Calculated properties

When Ga8C (P21) is calculated with DFT-r2SCAN, the V/N is 18.8 Å^3/atom.

When MnGeTeO6 (P-31c, trigonal) is calculated with r2SCAN+U+rVV10, the V/N is 11.2 Å^3/atom.

When LaSc3Si3 (Pnma, orthorhombic) is calculated with DFT-r2SCAN, the V/N is 21.1 Å^3/atom.

We ran r2SCAN+rVV10 on Y2ZrN2S2 (P2/c, monoclinic) and found that its V/N is 18.1 Å^3/atom.

We ran r2SCAN+rVV10 on BAsO4 (Cc, monoclinic) and found that its V/N is 11.5 Å^3/atom. When BAsO4 (P3121) is measured, the volume is 10.25 Å³/atom (diffraction).

We ran DFT-r2SCAN on Y6CrGe (P21/m) and found that its V/N is 29.1 Å^3/atom.

When Cr2SnGe (Pmma) is calculated with DFT-r2SCAN, the V/N is 20.4 Å^3/atom.

We ran r2SCAN+rVV10 on HgReO3 (P-1) and found that its V/N is 13.7 Å^3/atom.

We ran r2SCAN+rVV10 on Ir10B3Sb3 (P-1, triclinic) (spin-unpolarized) and found that its V/N is 15.0 Å^3/atom.

When Mo(N3)2N (P4mm) is calculated with DFT-PBEsol, the V/N is 20.7 Å^3/atom.

We ran DFT-r2SCAN on BaO (P42/mnm, tetragonal) and found that its V/N is 27.0 Å^3/atom.

When MgIrAs2Se6 (P21, monoclinic) is calculated with r2SCAN+rVV10, the V/N is 23.1 Å^3/atom.

When ordered CrAs0.5P0.5 (P21/m, monoclinic) (spin-unpolarized) is calculated with DFT-r2SCAN, the V/N is 13.0 Å^3/atom.

When Ca3CrO4 (Pmmm, orthorhombic) is calculated with DFT-r2SCAN, the V/N is 13.1 Å^3/atom.

We ran DFT-r2SCAN on SrCO3 (C2/c, monoclinic) and found that its V/N is 13.4 Å^3/atom. In the lab, SrCO3 (Pnma) shows a volume of 12.84 Å³/atom (diffraction).

When Hf5Nb3 (C2/m) is calculated with DFT-r2SCAN, the V/N is 20.7 Å^3/atom.

When Y2MoO5(O2) (P21, monoclinic) is calculated with r2SCAN+rVV10, the V/N is 12.4 Å^3/atom.

We ran r2SCAN+rVV10 on RuV2O7 (Fmmm, orthorhombic) and found that its V/N is 13.7 Å^3/atom.

We ran r2SCAN+rVV10 on Y4TiSb5 (P-3m1) and found that its V/N is 28.3 Å^3/atom.

We ran DFT-r2SCAN on Sr4SnW2O12 (R-3) and found that its V/N is 13.0 Å^3/atom.

We ran r2SCAN+rVV10 on TiAlAs2 (Pmn21, orthorhombic) and found that its V/N is 20.1 Å^3/atom.

We ran r2SCAN+rVV10 on Cu2O (Pn-3m, cubic) (spin-unpolarized) and found that its V/N is 12.6 Å^3/atom. In experiments on Cu2O (Pn-3m), the volume is 12.96 Å³/atom (diffraction).

We ran DFT-r2SCAN on Zr6SnSi2 (I4/mcm) and found that its V/N is 20.5 Å^3/atom.

We ran DFT-r2SCAN on BaCaB4C4 (P4/nbm, tetragonal) and found that its V/N is 11.9 Å^3/atom.